C24H20BRb (I-42m): theory against experiment

Volume: calculated: r2SCAN+rVV10 10.52 Å³/atom | lab: 10.89 Å³/atom (153 K, diffraction)